Simulation summary

Within DFT-PBE, WVO4 (Cmmm) is found to have an a of 6.645 Å, a cell parameter along the b axis of 6.853 Å, a cell parameter along the c axis of 2.862 Å, a volumetric mass density of 7.615 g cm⁻³ and an average nearest-neighbor distance of 1.966 Å.

Within DFT-PBE, a two-dimensional (2D) nanosheet of ordered Sn0.5Ge0.5Sb2Te4 (+2% uniaxial strain along the shortest lattice vector) is found to have an a of 4.409 Å, a cell parameter along the b axis of 7.474 Å, an average nearest-neighbor distance of 3.024 Å, a separation of the outermost nuclei along the surface normal of 10.94 Å, a shortest Sb–neighbor distance in the first coordination shell of 2.980 Å and a maximum first-shell Sb–neighbour separation r_max of 3.261 Å.

CuGaAsCl (I212121) (-0.8% equibiaxial strain in (100)) was studied in DFT-PBE, where its a equals 5.840 Å, its cell parameter along the b axis equals 5.911 Å, its cell parameter along the c axis equals 10.67 Å, its volumetric mass density equals 4.394 g cm⁻³, its average nearest-neighbor distance equals 2.413 Å and its shortest Ga–neighbor distance in the first coordination shell equals 2.412 Å.

Within PBE+D3(BJ), Al2B4N5P (Amm2) is found to have an a of 6.378 Å, a cell parameter along the b axis of 8.104 Å, a cell parameter along the c axis of 5.867 Å, a volumetric mass density of 2.171 g cm⁻³ and an average nearest-neighbor distance of 1.484 Å.

Ir2Al9 intermetallic (P21/c) (uniaxial strain ε = -1.2% along [001]) was studied in DFT-PBE, where its a equals 6.408 Å, its cell parameter along the b axis equals 6.488 Å, its cell parameter along the c axis equals 8.659 Å, its volumetric mass density equals 5.809 g cm⁻³, its average nearest-neighbor distance equals 2.534 Å and its shortest Ir–neighbor distance in the first coordination shell equals 2.464 Å. In experiments on Ir2Al9 (P21/c), a = 6.378 Å (X-ray diffraction, on the paper's own axes).

Within rev-vdW-DF2, WNbP2Br2 (P-6m2) (-0.8% biaxial strain in the (0001) plane) is found to have an a of 3.242 Å, a cell parameter along the c axis of 12.61 Å, a volumetric mass density of 7.214 g cm⁻³, an average nearest-neighbor distance of 2.559 Å, a shortest Br–neighbor distance in the first coordination shell of 2.655 Å and a maximum first-shell Br–neighbour separation r_max of 2.655 Å.

Mg2AuIn intermetallic (Pmm2) (+1% equibiaxial strain in (010)) was studied in DFT-PBE, where its a equals 3.496 Å, its cell parameter along the b axis equals 4.479 Å, its cell parameter along the c axis equals 5.466 Å, its volumetric mass density equals 6.992 g cm⁻³, its average nearest-neighbor distance equals 2.915 Å and its shortest In–neighbor distance in the first coordination shell equals 2.991 Å.

Within DFT-PBE, Mg3CO (Cmme) (4 GPa) is found to have an a of 7.212 Å, a cell parameter along the b axis of 7.384 Å, a cell parameter along the c axis of 5.065 Å, a volumetric mass density of 2.485 g cm⁻³, an average nearest-neighbor distance of 2.168 Å and a shortest O–neighbor distance in the first coordination shell of 2.244 Å.

niobium tungsten oxide (NbWO4) (Pmn21) (+2.4% equibiaxial strain in (001)) was studied in DFT-PBE, where its a equals 2.867 Å, its cell parameter along the b axis equals 10.24 Å, its cell parameter along the c axis equals 4.847 Å, its volumetric mass density equals 7.952 g cm⁻³, its average nearest-neighbor distance equals 2.010 Å and its shortest O–neighbor distance in the first coordination shell equals 1.985 Å.

gadolinium nickel silicide (Gd2Ni5Si4) (C2/m) was studied in PBE+U, where its a equals 11.55 Å, its cell parameter along the b axis equals 3.825 Å, its cell parameter along the c axis equals 8.569 Å and its interaxial angle β in the conventional cell equals 118.5 degrees.

K2CdSe2O6 (R-3m) (-1% equibiaxial strain in (0001)) was studied in DFT-PBE, where its a equals 5.739 Å, its cell parameter along the c axis equals 19.53 Å, its volumetric mass density equals 3.974 g cm⁻³, its average nearest-neighbor distance equals 1.991 Å, its shortest O–neighbor distance in the first coordination shell equals 1.726 Å and its maximum first-shell O–neighbour separation r_max equals 1.726 Å. In experiments on unstrained K2CdSe2O6 (R-3m), a = 5.697, c = 18.949 Å (298 K, diffraction).

Within DFT (LDA), HfFe6Ga6 intermetallic (Immm) (+3% equibiaxial strain in (001)) is found to have an a of 5.009 Å, a cell parameter along the b axis of 8.357 Å, a cell parameter along the c axis of 8.212 Å, a volumetric mass density of 9.003 g cm⁻³, an average nearest-neighbor distance of 2.476 Å and a shortest Fe–neighbor distance in the first coordination shell of 2.406 Å.

Within DFT-r2SCAN, ordered SrHf0.5Ti0.5O3 (P4/mmm) is found to have an a of 4.027 Å, a cell parameter along the c axis of 7.990 Å, a volumetric mass density of 6.376 g cm⁻³, an average nearest-neighbor distance of 2.138 Å, a shortest Hf–neighbor distance in the first coordination shell of 2.014 Å and a maximum first-shell Hf–neighbour separation r_max of 2.074 Å.

Within DFT-PBEsol, In2GaTe2Se (P3m1) (-1.5% equibiaxial strain in (0001)) is found to have an a of 4.155 Å, a cell parameter along the c axis of 10.38 Å, a volumetric mass density of 6.781 g cm⁻³, an average nearest-neighbor distance of 2.923 Å, a shortest In–neighbor distance in the first coordination shell of 2.864 Å and a maximum first-shell In–neighbour separation r_max of 3.060 Å.

Within DFT-r2SCAN, Pb7S6Se (C2/m) is found to have an a of 18.51 Å, a cell parameter along the b axis of 4.245 Å, a cell parameter along the c axis of 10.40 Å, a volumetric mass density of 7.550 g cm⁻³, an average nearest-neighbor distance of 2.986 Å and an interaxial angle β in the conventional cell of 112.0 degrees.

1T-HfSe2 (P-3m1) was studied in PBE+D3(BJ), where its a equals 3.713 Å, its cell parameter along the c axis equals 6.080 Å, its volumetric mass density equals 7.694 g cm⁻³, its average nearest-neighbor distance equals 2.666 Å, its shortest Hf–neighbor distance in the first coordination shell equals 2.666 Å and its maximum first-shell Hf–neighbour separation r_max equals 2.666 Å. Experiment gives HfSe2 (P-3m1) a = 3.748, c = 6.159 Å (octahedral coordination) and a density of 7.46 g/cm³.

Within DFT-r2SCAN, titanium sulfide (Ti5S8) (C2/m) (-1.2% equibiaxial strain in (001)) is found to have an a of 11.40 Å, a cell parameter along the b axis of 6.799 Å, a cell parameter along the c axis of 8.220 Å, a volumetric mass density of 3.555 g cm⁻³, an average nearest-neighbor distance of 2.414 Å and a shortest S–neighbor distance in the first coordination shell of 2.376 Å.

Within DFT-PBE, zirconium molybdenum nitride (ZrMoN2) (R-3m) is found to have an a of 3.198 Å, a cell parameter along the c axis of 15.06 Å, a volumetric mass density of 8.036 g cm⁻³ and an average nearest-neighbor distance of 2.228 Å.

Within DFT-PBEsol, CoFe (Cmmm) (+2.25% uniaxial strain along [001]) is found to have an a of 2.750 Å, a cell parameter along the b axis of 4.002 Å, a cell parameter along the c axis of 4.046 Å, a volumetric mass density of 8.560 g cm⁻³, an average nearest-neighbor distance of 2.428 Å and a shortest Fe–neighbor distance in the first coordination shell of 2.428 Å. In experiments on unstrained CoFe (wairauite, Pm-3m), the density is 8.23 g/cm³ (calculated from X-ray cell).

ordered In0.5Ga0.5AlSe3 (R3) (-1.2% equibiaxial strain in (0001)) was studied in DFT-PBE, where its a equals 6.554 Å, its cell parameter along the c axis equals 18.03 Å, its volumetric mass density equals 5.290 g cm⁻³, its average nearest-neighbor distance equals 2.564 Å, its shortest Se–neighbor distance in the first coordination shell equals 2.537 Å and its maximum first-shell Se–neighbour separation r_max equals 2.834 Å.

Within DFT-PBE, fluorite TiO2 (6 GPa) is found to have an a of 4.793 Å, a volumetric mass density of 4.818 g cm⁻³, an average nearest-neighbor distance of 2.075 Å and an average Ti-site bond length (8 nearest neighbors) of 2.075 Å. Experimentally, TiO2 (rutile, P42/mnm) at ambient pressure has a density of 4.26 g/cm³ (specific gravity).

Within DFT-PBEsol, lanthanum zirconium oxide (La2Zr2O7) (Fd-3m) is found to have an a of 10.74 Å, a volumetric mass density of 6.139 g cm⁻³, an average nearest-neighbor distance of 2.159 Å, a shortest La–neighbor distance in the first coordination shell of 2.325 Å and a maximum first-shell La–neighbour separation r_max of 2.611 Å. In experiments on it, a = 10.819 Å (powder XRD) and the density is 6.05 g/cm³ (pyrochlore, ceramic, theoretical X-ray density, XRD lattice constant).

Within DFT-PBE, Zn2Hg2S3Se (Pmm2) (+0.8% uniaxial strain along [100]) is found to have an a of 4.109 Å, a cell parameter along the b axis of 8.106 Å, a cell parameter along the c axis of 5.831 Å, a volumetric mass density of 6.045 g cm⁻³, an average nearest-neighbor distance of 2.450 Å and a shortest Se–neighbor distance in the first coordination shell of 2.481 Å.

Within DFT-PBE, Hf2Zr2C3N (R3m) (uniaxial strain ε = +0.75% along [0001]) is found to have an a of 3.289 Å, a cell parameter along the c axis of 32.45 Å, a volumetric mass density of 9.660 g cm⁻³, an average nearest-neighbor distance of 2.300 Å, a shortest Zr–neighbor distance in the first coordination shell of 2.287 Å and a maximum first-shell Zr–neighbour separation r_max of 2.375 Å.

P5I2 (R-3m) was studied in PBE+D3(BJ), where its a equals 3.491 Å, its cell parameter along the c axis equals 41.75 Å, its volumetric mass density equals 4.621 g cm⁻³ and its average nearest-neighbor distance equals 2.539 Å.

Within DFT-PBE, ordered GaP0.75As0.25 (Amm2) (6 GPa) is found to have an a of 3.845 Å, a cell parameter along the b axis of 7.689 Å, a cell parameter along the c axis of 10.86 Å, a volumetric mass density of 4.620 g cm⁻³, an average nearest-neighbor distance of 2.341 Å and a shortest As–neighbor distance in the first coordination shell of 2.388 Å.

Mn3Pd9B5 (P-62m) was studied in DFT-PBE, where its a equals 9.024 Å and its cell parameter along the c axis equals 3.048 Å.

Within DFT-r2SCAN, Ba2SrTi3O9 (Cmmm) (+0.8% uniaxial strain along [100]) is found to have an a of 5.663 Å, a cell parameter along the b axis of 16.81 Å, a cell parameter along the c axis of 3.960 Å, a volumetric mass density of 5.724 g cm⁻³, an average nearest-neighbor distance of 2.144 Å and a shortest O–neighbor distance in the first coordination shell of 1.976 Å.

Within DFT-PBEsol, B2 CsCl (-1.5% equibiaxial strain in (111)) is found to have an a of 4.050 Å, a volumetric mass density of 4.211 g cm⁻³, an average nearest-neighbor distance of 3.484 Å, a shortest Cs–neighbor distance in the first coordination shell of 3.484 Å, a maximum first-shell Cs–neighbour separation r_max of 3.575 Å and an out-of-plane strain normal to (111) of 1.406 %. Experimentally, unstrained CsCl (CsCl type, Pm-3m) has a = 4.12 Å (from d-spacing of (100), powder X-ray diffraction) and a density of 3.99 g/cm³ (293 K, X-ray density).

niobium molybdenum nitride (NbMoN2) (P-6) was studied in DFT-PBEsol, where its a equals 5.127 Å, its cell parameter along the c axis equals 5.740 Å, its volumetric mass density equals 8.268 g cm⁻³, its average nearest-neighbor distance equals 2.041 Å, its shortest Nb–neighbor distance in the first coordination shell equals 2.013 Å and its maximum first-shell Nb–neighbour separation r_max equals 2.149 Å.

strontium manganese copper oxide (Sr2Mn3CuO6) (Fmmm) was studied in PBE+U, where its a equals 8.277 Å, its cell parameter along the b axis equals 11.17 Å and its cell parameter along the c axis equals 14.16 Å.

Within DFT-r2SCAN, potassium gallium selenide (KGaSe2) (I-42d) (+2.4% equibiaxial strain in (001)) is found to have an a of 7.450 Å, a cell parameter along the c axis of 8.429 Å, a volumetric mass density of 3.787 g cm⁻³, an average nearest-neighbor distance of 2.660 Å, a shortest Ga–neighbor distance in the first coordination shell of 2.431 Å and a maximum first-shell Ga–neighbour separation r_max of 2.431 Å.